First-principles data

When zinc-blende SiGe in No. 216 is calculated with DFT-PBE, the atomic volume is 22.1 Å³/atom.
We ran PBE+D3(BJ) on MoWRe2Te8 in No. 6 and found that its atomic volume is 24.4 Å³/atom.
We ran CHGNet 0.3.0+D3(BJ) (machine-learned potential) on MoSSe in No. 186 and found that its atomic volume is 18.4 Å³/atom.
We ran MACE-MPA-0+D3(BJ) (machine-learned potential) on Li6AsPO8 in No. 6 and found that its atomic volume is 10.1 Å³/atom.
We ran rev-vdW-DF2 on GeSb2Se2Te2 in R3m and found that its atomic volume is 28.5 Å³/atom.
When KH2N in No. 138 is calculated with PET-OMat-S+D3(BJ) (machine-learned potential), the atomic volume is 12.4 Å³/atom. As measured, KH2N (P21/m) has a volume of 13.86 Å³/atom (diffraction).
We ran DFT-PBE on SnGeSiN4 in No. 11 and found that its atomic volume is 13.3 Å³/atom.
We ran MACE-MPA-0+D3(BJ) (machine-learned potential) on AlGaO3 in No. 148 and found that its atomic volume is 9.2 Å³/atom.